We ran BEEF-vdW on cubic Hf3N4 [I-43d] and found that its formation energy per atom is -1.48 eV per atom.

We ran revPBE on Ba2O15P5Rb [#7] and found that its formation energy per atom is -2.33 eV per atom.

We ran DFT-PBEsol on geikielite (MgO3Ti) and found that its formation energy per atom is -3.03 eV per atom. In the lab, it shows a formation enthalpy of -1573 kJ/mol (geikielite, rhombohedral, 298 K).

We ran PBE+D3 on GeLi2PbS4 [#121] and found that its formation energy per atom is -0.89 eV per atom.

We ran DFT-HSE06 on melilite-type MgO7Si2Sr2 and found that its formation energy per atom is -3.10 eV per atom. In the lab, it shows a formation enthalpy of -921.74 kcal/mol (298 K).

When NbPt3 [P21/m] is calculated with vdW-DF3-opt2, the formation energy per atom is -0.69 eV per atom.

When zinc-blende MgS is calculated with r2SCAN+D3, the formation energy per atom is -1.65 eV per atom. Measurements on MgS (Fm-3m) find a formation enthalpy of -346 kJ/mol (298.15 K).

When C40 NbSi2 [#180] is calculated with AM05, the formation energy per atom is -0.71 eV per atom. Measurements on it find a formation enthalpy of -32.1 kcal/mol, or -0.464 eV/atom (298 K).

We ran DFT-PBEsol on GdH2NO5 [#4] and found that its formation energy per atom is -1.61 eV per atom.

When cubic Laves phase HoRh2 is calculated with vdW-DF3-opt2, the formation energy per atom is -0.77 eV per atom.

We ran PET-OMat (a learned potential that was trained on PBE), at its own relaxed structure and not DFT's on D022 VNi3 [I4/mmm] and found that its formation energy per atom is -0.24 eV per atom.

We ran PBE0 on marcasite-type FeSe2 [Pnnm] and found that its formation energy per atom is -0.26 eV per atom. In the lab, it shows a formation enthalpy of -108.7 kJ/mol (powder, 298.15 K, assessed thermochemical data).